Simulation summary

Task: estimate the r2SCAN result for In4Ag6AuNi (#8) ((010) plane strained biaxially by -1%).
Answer: longest center-to-vertex distance in the In coordination polyhedron 3.236 Å and strain perpendicular to the (010) plane 1.054 %

Q: What does PBE give for NbTaV2O8 (#21) ((001) plane strained biaxially by -3%) (remark: doubtful)?
A: The density of electronic states g(E) within roughly 0.4 eV on either side of the Fermi level is 0.493 states/eV per atom and the spin polarization near the Fermi level is 88.92 %.

Q: What does PBE give for VC (Fm-3m) (on the lattice of TaC)?
A: The magnetic moment is 0.00 μB per atom.

Task: estimate the PBE result for Li2HOI (#62) ([100]–[010] shear strain: +3.6%).
Answer: lowest optical phonon frequency at Γ (imaginary shown as negative) 30.38 1/cm, direction-averaged optical dielectric constant 2.767 and static refractive index n(0) averaged over directions 1.663

Task: estimate the MACE-MPA-0 (machine-learned potential) result for GaIn2Sb3 (#44).
Answer: formation energy per atom -0.13 eV atom⁻¹

Q: What does PBEsol give for GaInY2O6 (#187)?
A: The directional harmonic mean hole mass ⟨1/m_h*⟩⁻¹ is 1.150 m_0, the arithmetic mean of the Voigt and Reuss shear moduli is 64.42 GPa, the E_Hill is 170.8 GPa, the single-crystal elastic constant C11 is 242.7 GPa and the single-crystal elastic constant C12 is 126.0 GPa.

Task: estimate the PBEsol result for NbSnBaKO6 (#216).
Answer: cell volume per atom 13.4 Å^3/atom

Q: What does r2SCAN give for AlSc4N5 (#139) (P = 5 GPa) (remark: without LO-TO splitting)?
A: The top zone-centre optical mode is 808 1/cm.

Task: estimate the PBE result for GeSiO4 (#71) (remark: doubtful: it includes the strain energy of another functional's geometry).
Answer: total-energy difference E − E(ordered P-421m) 2.369 meV per atom

Q: What does SCAN give for wurtzite BeTe (+0.75% uniaxial deformation along [11-20])?
A: The cell volume per atom is 22.6 Å^3/atom.

Task: estimate the CHGNet 0.3.0 (machine-learned potential) result for Pd3TeO6 (#146) (remark: doubtful: it relaxed to a cell whose proportions differ from the given one's by over 8%).
Answer: cell volume per atom 12.6 Å^3/atom

Measurements on AlMn2B2 (Cmmm) find an ordered moment of 0.71 μB (for Mn, 1.6 K, neutron powder diffraction).
Q: What does r2SCAN give for AlMn2B2 MAB phase (#65)?
A: The density of electronic states g(E) within roughly 0.2 eV on either side of the Fermi level is 0.830 states/eV per atom, the spin polarization near the Fermi level is -24.50 % and the highest spin magnetic moment among all atomic sites is 2.026 μB.

In the lab, InAs (F-43m) shows a transverse speed of sound of 2.35 km/s. In the lab, InAs (sphalerite, F-43m) shows a Debye temperature of 249 K (0 K).
Q: What does PBEsol give for WZ InAs?
A: The polycrystalline shear wave velocity is 2.132 km/s and the Θ_D (elastic) is 232.8 K.

Task: estimate the PBEsol result for AlGaIn2O6 (#146) ((11-20) plane strained biaxially by +1.5%).
Answer: unit-cell parameter c 13.79 Å, mass per unit volume 6.466 g/cc, average distance from each atom to its closest neighbor 1.961 Å, distance from aluminum to the closest atom in its first coordination shell 1.888 Å, longest center-to-vertex distance in the Al coordination polyhedron 2.029 Å and strain perpendicular to the (11-20) plane -1.104 %

Q: What does PBE give for Li2AuGa (F-43m) (remark: without LO-TO splitting)?
A: The top zone-centre optical mode is 380 1/cm.

Task: estimate the r2SCAN result for a sheet of Zr2As2ClBr (remark: doubtful).
Answer: ionisation energy 5.24 eV

As measured, TlBr (Pm-3m) has a volume of 31.52 Å³/atom (diffraction).
Q: What does PET-MAD-S 1.6 (machine-learned potential) give for CsCl-type TlBr (#221)?
A: The cell volume per atom is 32.2 Å^3/atom.

Task: estimate the PBE result for RuTiCa2O6 (#123) (fixed Sr2TiRuO6 cell) (remark: doubtful).
Answer: highest spin magnetic moment among all atomic sites 0.494 μB

Task: estimate the PET-OMat-S (machine-learned potential) result for Ni2GeSi (#25) (remark: without LO-TO splitting).
Answer: top zone-centre optical mode 353 1/cm

Task: estimate the PBEsol result for NiCu5Ti4 (#123) (fixed Ti4Co5Ni cell).
Answer: spin polarization near the Fermi level 6.57 %

Task: estimate the r2SCAN result for a sheet of FeI2.
Answer: average distance from each atom to its closest neighbor 2.828 Å, vertical distance between the top and bottom atoms 3.215 Å, cell length a 4.031 Å and average distance from the I site to its 3 nearest neighbors 2.828 Å

Task: estimate the r2SCAN result for AlVNa2O4 (#12) (collinear AFM, moments changing sign from one (010) plane to the next).
Answer: magnetic moment 0.00 μB per atom

Q: What does PBEsol give for SnCa2Sb (#38) ((010) plane strained biaxially by +0.8%)?
A: The cell volume per atom is 29.2 Å^3/atom.

Q: What does PBE give for Pb2ZrSnO6 (P4/mmm) (remark: doubtful)?
A: The directional harmonic mean hole mass ⟨1/m_h*⟩⁻¹ is 1.753 m_0.